crystal  space group  case  method  remark  result  measured
PbGa2O4  Ama2  -  MACE-MPA-0 (machine-learned potential)  -  cell volume per atom 15.9 Å3/atom  volume 15.07 Å³/atom (diffraction)
Ti2GeSi3  P2/c  +1% biaxial strain in the (001) plane  GGA-PBEsol  -  distance from titanium to the furthest atom in its first coordination sphere 3.263 Å; out-of-plane strain ε⊥ for the (001) orientation -0.245 %  -
GaAl3Sb4  P-43m  -  GGA-PBE  -  cell volume per atom 30.2 Å3/atom  -
NbInO2  R-3m  -  GGA-PBE  -  cell volume per atom 15.5 Å3/atom  -
GaMn3N  Pm-3m  +0.5% biaxial strain in the (001) plane  GGA-PBE  -  cell volume per atom 10.8 Å3/atom  unstrained GaMn3N (Pm-3m): volume 11.85 Å³/atom (diffraction)
AlSb  -  2D slab, +1.5% uniaxial strain in its plane, at right angles to a shortest lattice vector  MS2  doubtful  strain energy per atom -0.913 meV/atom  -
Mo4STe7  -  sheet  GGA-PBEsol  doubtful  workfunction 4.41 eV  -
WSiC2  P3m1  +0.75% biaxial strain in the (0001) plane  PET-OMat-S (machine-learned potential)  without LO-TO splitting  highest phonon wavenumber at q = 0 (without LO–TO splitting) 757 cm⁻¹  -
tetragonal BaPbO3  I4/mcm  -  GGA-PBEsol  -  structural energy difference relative to the Imma form 1.85 meV/atom  -
MoWS2Se2  P3m1  -  PBE+D3(BJ)  -  cell volume per atom 18.5 Å3/atom  -
AlPd4TiI2  Imm2  -1.2% biaxial strain in the (001) plane  LDA  -  computed energy gap 0.00 eV  -
Ag2Zn  I4/mmm  -  LDA  -  mean density of states in a window of roughly ±0.2 eV centred on EF 0.280 states/eV per atom; average Fermi velocity 11.53 10⁵ m/s  -
Zn2CdSTe2  Cm  -  optB88-vdW  -  computed energy gap 0.60 eV  -
AlCu2ScO4  C2/m  -  GGA-PBEsol  -  heat of formation -2.25 eV atom⁻¹  -
Y2MnFePb2  P-4m2  -  PET-OMat-S (machine-learned potential)  -  cell volume per atom 23.6 Å3/atom  -
HfS2  -  sheet, +0.75% biaxial strain in its plane  GGA-PBE  without LO-TO splitting  highest phonon wavenumber at q = 0 (without LO–TO splitting) 312 cm⁻¹  -
BaTiO3  Amm2  -  GGA-PBEsol  -  softest optical mode frequency at q = 0 (negative if unstable) -70.20 cm⁻¹; mean clamped-ion dielectric constant 6.124; mean long-wavelength refractive index 2.475  refractive index 2.395 (orthorhombic, at 589 nm, least principal value); BaTiO3 (P4mm): electronic permittivity 5.8 (from n squared)
MoHfN  P3m1  -  PET-OMAD-S (machine-learned potential)  -  heat of formation -0.89 eV atom⁻¹  -
CuTe2Br  P2_1/c  on the lattice of CuTe2I  LDA  -  reciprocal of the direction-averaged inverse hole effective mass 1.477 m0  -
SnGe  F-43m  -  r²SCAN  -  cell volume per atom 28.8 Å3/atom  -
nitratine (NaNO3)  -  -  GGA-PBE  -  average electron effective mass 2.45 m0  -
AlGaCu2O4  C2/m  -  LDA  -  cell volume per atom 10.2 Å3/atom  -
Co4FeDy  P-6m2  +0.5% biaxial strain in the (0001) plane  SevenNet-l3i5 (machine-learned potential)  -  strain energy per atom 0.405 meV/atom; direction-averaged in-plane stress σip (positive for tension) 0.930 GPa  -
V2Ti2GeSi  P4mm  -  PET-OMat-S (machine-learned potential)  -  heat of formation -0.62 eV atom⁻¹  -